With PBE, we obtain for neutral germanium on the arsenic site in a sheet of AsGeSe (24-atom cell) a thickness d from the bottommost to the topmost atom of 3.616 Å, an average outward relaxation of the first-neighbor shell around the defect of 0.087 Å and a maximum atomic displacement in the host lattice of 0.274 Å.
With PBE+D3(BJ), we obtain for hexagonal calcium digermanide (space group P6_3mc, no. 186) a density of states within about 0.2 eV of the Fermi energy of 0.116 states/eV per atom.
With PBEsol, we obtain for orthorhombic CoFe2NV (space group Pmmm, no. 47) (remark: doubtful) a crystal density of 7.588 g/cm3, an average nearest-neighbour interatomic distance of 2.000 Å, an avg. distance from Fe to its 2 NNs of 2.223 Å and an avg. distance from Co to its 2 NNs of 1.819 Å.
With PBEsol, we obtain for the monoclinic HfN6Ti3Zr2 (100) surface (space group C2/m, no. 12) (4.7 Å film) an E_surf of 2.89 J m⁻².
In the lab, Cs (Im-3m) shows a work function of 1.9 eV (value at 0 K). Calculations on the hcp cesium (0001) surface (4.4 Å film) with r2SCAN+D3(BJ) yield a work function of 2.18 eV.
Calculations on monoclinic HfSi4TiZr2 (space group Pm, no. 6) with MACE-MPA-0 (machine-learned potential) yield a ΔEf of -0.86 eV atom⁻¹.
In experiments on LiF (Fm-3m), the surface energy is 0.34 J/m² (single crystal, solid-vapour). Calculations on the lithium fluoride (110) surface (4.3 Å film) with PBEsol yield an E_surf of 0.89 J m⁻².
Calculations on a slab model of the (010) surface of calcium diantimonide (about 9 Å thick, with La for the outermost Ca) with HSE06+D3(BJ) (remark: doubtful: this k-mesh is coarse for a metal) yield a work function of 3.90 eV.
With PBEsol, we obtain for the (010) surface of InAlB2Sb4 (space group Cm) (8.1 Å film) an electron affinity of 4.38 eV.
With PBE+D3, we obtain for LiAlO2 (space group P41212) a calculated widest band gap in the vicinity of the Fermi level of 4.586 eV and a calculated energy separation between the highest filled and lowest empty states of 4.586 eV.
In the lab, undoped SrS (Fm-3m) shows a band gap of 4.1 eV. With HSE06@PBE, we obtain for a neutral hydrogen interstitial defect in NaCl-type strontium sulfide (32-atom cell) (remark: doubtful) a calculated widest band gap in the vicinity of the Fermi level of 1.496 eV.
Calculations on B2 LiMg (space group Pm-3m) with PET-OMat-S (machine-learned potential) yield an atomic volume of 20.1 Å³ per atom.
With PBEsol, we obtain for AlGaPAs (space group Pmc21) an atomic volume of 21.5 Å³ per atom.
Calculations on the δ-hafnium nitride (001) surface (8.9 Å film) with LDA yield an average nearest-neighbour interatomic distance of 2.161 Å, a height difference between the highest and lowest nuclei in the film of 6.764 Å and a separation of the closest pair of atoms of 2.087 Å.
Calculations on a two-dimensional (2D) nanosheet of rhombohedral AsGaP2Se6 (space group R3, no. 146) (1 layer) with HSE06@PBE yield a calculated band gap Eg of 1.55 eV.
Calculations on Zn substituting for Cu (site 2 of 2) in Cu2PbO2 (space group C2/c) (25% Zn) with PBE (remark: doubtful) yield an average distance from the dopant site to its 2 nearest neighbors of 1.956 Å.
Calculations on monoclinic In2Mg (space group C2/m, no. 12) with r2SCAN+D3(BJ) yield a density of states within about 0.2 eV of the Fermi energy of 0.374 states/eV per atom and a mean Fermi velocity ⟨vF⟩ of 12.43 10⁵ m/s.
Calculations on Cs2Pb2Cl3Br3 (space group Amm2) with PBE yield a length of lattice vector a of 6.085 Å, a lattice parameter b of 11.48 Å, a unit-cell edge length c of 11.18 Å, a crystal density of 4.363 g/cm3, an average nearest-neighbour interatomic distance of 3.083 Å and an avg. distance from Pb to its 6 NNs of 2.965 Å.
With PBE, we obtain for triclinic Mg3N8Si4Zn (space group P1, no. 1) an atomic volume of 10.8 Å³ per atom.
Calculations on monoclinic Se4SnTa (space group P2/m, no. 10) with r2SCAN+rVV10 (remark: doubtful: it includes the strain energy of another functional's geometry) yield a ΔEf of -0.64 eV atom⁻¹.
With revPBE+D3(BJ), we obtain for a neutral hydrogen interstitial defect in magnesium oxide (32-atom cell, Mg-rich) (remark: doubtful: it includes the strain energy of another functional's geometry) a ΔEf of 3.71 eV.
Calculations on orthorhombic cobalt monophosphide with r2SCAN yield a density of states within about 0.2 eV of the Fermi energy of 0.502 states/eV per atom.
Experimentally, AlN (P63mc) has a shear modulus of 130 GPa (polycrystal, ultrasonic), a Young's modulus of 345 GPa (hexagonal), a C11 of 390 GPa (hexagonal, single crystal, extracted by fitting measured SAW data, surface acoustic wave velocities), a C12 of 140 GPa (hexagonal, single crystal, extracted by fitting measured SAW data, surface acoustic wave velocities), a C13 of 100 GPa (wurtzite, 300 K) and a C33 of 388.5 GPa (single crystal, 300 K). Calculations on aluminum nitride with MACE-MPA-0 (machine-learned potential) yield an isotropic shear modulus μ (Hill approximation) of 107.5 GPa, an E_Hill of 267.8 GPa, an elastic modulus C11 of 360.7 GPa, an elastic modulus C12 of 133.0 GPa, an elastic modulus C13 of 90.20 GPa and an elastic modulus C33 of 262.6 GPa.
With r2SCAN, we obtain for GeSiO4 (space group P2) a length of lattice vector a of 5.529 Å, a lattice parameter b of 4.951 Å, a unit-cell edge length c of 8.592 Å, a crystal density of 3.489 g/cm3, an average nearest-neighbour interatomic distance of 1.651 Å and a ∠(a, c) of the conventional cell of 90.07 deg.
With MACE-MPA-0 (machine-learned potential), we obtain for neutral lanthanum on the copper site in delafossite CuLaO2 (space group R-3m, no. 166) (32-atom cell, from the pure elements) a ΔEf of -1.09 eV.
Calculations on monoclinic In2SSe (space group Cm, no. 8) with PET-OMat-S+D3(BJ) (machine-learned potential) yield an atomic volume of 27.7 Å³ per atom.
With PET-OMat-S+D3(BJ) (machine-learned potential), we obtain for neutral platinum on the yttrium site in half-Heusler yttrium platinum bismuthide (24-atom cell, from the pure elements) a ΔEf of 4.42 eV.
Calculations on monoclinic Mg2N6Si3Zn (space group Cm, no. 8) with rev-vdW-DF2 yield an electron band mass of 0.27 m_0.
With PBEsol, we obtain for the (11-20) surface of FeCoNi (space group P3m1) (6.1 Å film) a total magnetic moment per atom of 1.70 μB per atom.
Calculations on the hexagonal BNb2P (11-20) surface (space group P6_3/mmc, no. 194) (8.4 Å film) with PBEsol yield a work function of 4.13 eV.
With PBE, we obtain for the NiAs-type chromium monotelluride (11-20) surface (space group P6_3/mmc, no. 194) (6.1 Å film) a density of states within about 0.4 eV of the Fermi energy of 0.483 states/eV per atom, a spin polarisation of the electronic states near the Fermi level of 55.59 % and a largest atomic spin magnetic moment of 4.416 Bohr magnetons.
With LDA, we obtain for gallium antimonide an atomic volume of 28.0 Å³ per atom.